Simulation summary

According to r2SCAN, orthorhombic manganese oxide Mn₃O₄ (space group #63) has a volume of 9.9 Å³ per atom. In experiments on Mn3O4 (I41/amd), the volume is 11.21 Å³/atom (diffraction).
At the r2SCANh level, orthorhombic lithium aluminum phosphide Li₃AlP₂ (space group #64) shows a volume of 16.2 Å³ per atom.
At the r2SCAN+rVV10 level, monoclinic Cd(OH)₂·4H₂O (space group #5) shows a volume of 8.0 Å³ per atom.
At the r2SCAN level, tetragonal Ga₄NiS₄Si (space group #82) shows a volume of 19.4 Å³ per atom.
According to r2SCAN+rVV10, RbIBr2 (space group Pnma) has a volume of 36.1 Å³ per atom.
At the r2SCAN level, rhombohedral La-Cu-Zn compound La₂Cu₆Zn₁₁ (space group #166) shows a volume of 15.4 Å³ per atom.
At the LAK level, hexagonal sodium beryllium phosphide NaBeP (space group #194) shows a volume of 16.9 Å³ per atom.
At the r2SCAN level, Cd3Zn (space group R-3m) shows a volume of 20.4 Å³ per atom.
According to r2SCAN, Li2LaLuSn2 (space group P-3m1) has a volume of 24.4 Å³ per atom.
According to r2SCAN, ErPdB4 (space group Imma) has a volume of 10.9 Å³ per atom.
According to r2SCAN, monoclinic Li₃O₄Sb (space group #15) has a volume of 9.4 Å³ per atom. Experimentally, Li3O4Sb (P2/c) has a volume of 9.49 Å³/atom (293 K, diffraction).
According to r2SCAN+rVV10, CuNb2Se4 (space group Pnnm) has a volume of 19.3 Å³ per atom.